{"formula": "CdSn3TeSSe2", "sg": "Amm2", "case": "on the lattice of CdZn3TeSSe2", "xc": "PBEsol", "calculated bandgap [eV]": 0.0}
{"formula": "HfPd5", "sg": "P2/m", "xc": "LDA (VWN)", "calculated bandgap [eV]": 0.0}
{"formula": "Cd4SnSe5", "sg": "Imm2", "xc": "DD-r2SCANH", "calculated bandgap [eV]": 1.9}
{"formula": "Co2RhNi3Mg6", "sg": "Immm", "case": "-2% biaxial strain in the (001) plane", "xc": "HSE06", "calculated bandgap [eV]": 0.0}
{"formula": "MgHgS2", "sg": "R-3m", "xc": "GW (G0W0@r2SCAN)", "calculated bandgap [eV]": 3.1}
{"formula": "Rb2Li2Cd2Se3S", "sg": "C2", "xc": "HSE06", "calculated bandgap [eV]": 2.6}
{"formula": "Hg4SiGe3Se4", "sg": "Cm", "xc": "HSE06", "calculated bandgap [eV]": 0.0}
{"formula": "LaAgCdSb2", "sg": "P3m1", "case": "at 4 GPa", "xc": "WC", "calculated bandgap [eV]": 0.2}
{"formula": "silicon ditelluride (SiTe2)", "sg": "Ibam", "case": "-0.75% biaxial strain in the (001) plane", "xc": "vdW-DF3-opt1", "calculated bandgap [eV]": 0.0}
{"formula": "WCo3Al2", "sg": "P4/mmm", "case": "+1.5% biaxial strain in the (001) plane", "xc": "AM05", "calculated bandgap [eV]": 0.0}
{"formula": "Ge3Sn", "sg": "R3m", "xc": "HSE06", "calculated bandgap [eV]": 0.0}
{"formula": "Ag3NiCu2Sn2", "sg": "Amm2", "xc": "r2SCAN", "calculated bandgap [eV]": 0.0}
{"formula": "KRhF6", "sg": "R-3", "case": "at 5 GPa", "xc": "WC", "calculated bandgap [eV]": 0.0}
{"formula": "In3GaSb2As6", "sg": "P3m1", "case": "on the lattice of In3GaAl2As6", "xc": "AM05", "calculated bandgap [eV]": 0.0}
{"formula": "lithium indium diselenide (LiInSe2)", "sg": "R-3m", "xc": "PBEsol+D3", "calculated bandgap [eV]": 0.8, "expt.": "LiInSe2 (Pna21): band gap 2.85 eV"}
{"formula": "Sc6InN7", "sg": "R-3", "xc": "HSE06", "calculated bandgap [eV]": 1.7}
{"formula": "Ga5AlN6", "sg": "C222", "xc": "LDA", "calculated bandgap [eV]": 2.3}
{"formula": "niobium arsenide (NbAs)", "sg": "I41md", "case": "+1.2% biaxial strain in the (100) plane", "xc": "r2SCAN", "calculated bandgap [eV]": 0.0, "expt.": "unstrained NbAs (I41md): band gap 0 eV (metallic, no gap)"}
{"formula": "Rb2LiRhBr6", "sg": "P-3m1", "xc": "SCAN", "calculated bandgap [eV]": 1.9}
{"formula": "PtAl3", "sg": "P-3m1", "xc": "r2SCAN", "calculated bandgap [eV]": 0.0}
{"formula": "MgZnO2", "sg": "I41/amd", "case": "on the lattice of MgNiO2", "xc": "HSE06", "calculated bandgap [eV]": 4.0, "expt.": "Mg0.5Zn0.5O (alloy): band gap 4.5 eV (film)"}
{"formula": "Ru2PtNi", "sg": "Pmmm", "xc": "HSE06", "calculated bandgap [eV]": 0.0}
{"formula": "InSiTe3", "sg": "P-31m", "xc": "r2SCAN+D3(BJ)", "calculated bandgap [eV]": 0.7}
{"formula": "Be2Zn3Se5", "sg": "R3m", "xc": "DD-r2SCANH", "calculated bandgap [eV]": 3.5}